With r2SCAN+D4, we obtain for CaMg (space group Pnma) a volume per atom of 31 Å^3/atom.
Calculations on LiBiO3 (space group R3c) with DFT (PBEsol) yield a volume per atom of 12 Å^3/atom.
Calculations on ordered PbHg0.5Zn0.5Se2 (space group Pm) with PET-OMat-S (machine-learned potential) yield a volume per atom of 33 Å^3/atom.
Calculations on Zr2TiWSi4 (space group Pm) with DFT (r2SCAN) yield a volume per atom of 16 Å^3/atom.
With MACE-MPA-0+D3(BJ) (machine-learned potential), we obtain for W3Se3S2Te (space group Cm) a volume per atom of 20 Å^3/atom.
Calculations on ordered Ti4Si0.5Ge0.5C2S (space group Imm2) (at 8 GPa) with PET-MAD-S 1.6 (machine-learned potential) yield a volume per atom of 12 Å^3/atom.
Calculations on Rb3MnO4 (space group I-42m) with SevenNet-0+D3(BJ) (machine-learned potential) yield a volume per atom of 21 Å^3/atom.
With DFT (PBEsol), we obtain for Cu2InGa4 (space group C2/m) (-1.5% biaxial strain in the (100) plane) a volume per atom of 17 Å^3/atom.
Calculations on Cu3AsS4 (space group I-42m) (at 1.5 GPa) with DFT (r2SCAN) yield a volume per atom of 18 Å^3/atom. As measured, Cu3AsS4 (Pmn21) at ambient pressure has a volume of 18.46 Å³/atom (diffraction).
Calculations on ordered Cd0.25Mg0.75Te (space group Pmm2) with hybrid DFT (HSE06) yield a volume per atom of 34 Å^3/atom.
Calculations on Y2Ni4AlGe3 (space group P-4m2) (+3% uniaxial strain along [100]) with hybrid DFT (HSE06) yield a volume per atom of 16 Å^3/atom.
Calculations on V6GaN (space group R-3) with DFT (PBEsol) yield a volume per atom of 12 Å^3/atom.
Calculations on Nb2Rh2GaBi (space group I-42d) with r2SCAN+rVV10 yield a volume per atom of 19 Å^3/atom.
Calculations on C14H12O8S4 (space group P-1) (+1% uniaxial strain along [001]) with r2SCAN+D3(BJ) yield a volume per atom of 11 Å^3/atom. In experiments on unstrained C14H12O8S4 (P-1), the volume is 11.43 Å³/atom (100 K, diffraction).
Calculations on SrLaAsSe (space group P21/m) with DFT (PBEsol) yield a volume per atom of 29 Å^3/atom.
With DFT (PBEsol), we obtain for ordered Ti0.5Zr0.5O2 (space group C2/m) a volume per atom of 13 Å^3/atom.